DFT results

C11b Cr2Al (I4/mmm) (+1.5% uniaxial strain along [001]) was studied in r2SCAN meta-GGA, where its mean atomic volume equals 12.4 A^3/atom.
cubic HfFe4Ag (F-43m) was studied in DFT (PBEsol), where its mean atomic volume equals 13.0 A^3/atom.
NbIrCo (P63/mmc) was studied in HSE06 hybrid DFT, where its mean atomic volume equals 13.6 A^3/atom.
Within r2SCAN meta-GGA, SrMg2Hg2 (I4/mmm) (+2.4% biaxial strain in the (100) plane) is found to have a mean atomic volume of 26.2 A^3/atom.
orthorhombic BaInCuS3 (Cmcm) was studied in DFT-LDA, where its mean atomic volume equals 21.0 A^3/atom.
tetragonal Ca2HfO4 (I4/mmm) (at 15 GPa) was studied in MACE-MPA-0+D3(BJ) (machine-learned potential), where its mean atomic volume equals 12.9 A^3/atom.
monoclinic In3Al2As5 (C2/m) was studied in PET-OMat-S (machine-learned potential), where its mean atomic volume equals 21.7 A^3/atom.
Within M06-SX, B2 CdO (at 3 GPa) is found to have a mean atomic volume of 11.9 A^3/atom. Experiment gives CdO (Fm-3m) at ambient pressure a volume of 12.94 Å³/atom (diffraction).
Within SevenNet-0 (machine-learned potential), hexagonal Pt5Cu (P-6m2) is found to have a mean atomic volume of 15.2 A^3/atom.
orthorhombic BaCo2Si (Pmmn) was studied in DFT (PBEsol), where its mean atomic volume equals 19.5 A^3/atom.
tetragonal WNi8 (I4/mmm) (-1.2% uniaxial strain along [100]) was studied in r2SCAN meta-GGA, where its mean atomic volume equals 10.9 A^3/atom.
Within MACE-MPA-0 (machine-learned potential), tetragonal Sc5Tl3 (P4/mmm) (remark: doubtful: it relaxed to a cell whose proportions differ from the given one's by over 8%) is found to have a mean atomic volume of 24.2 A^3/atom.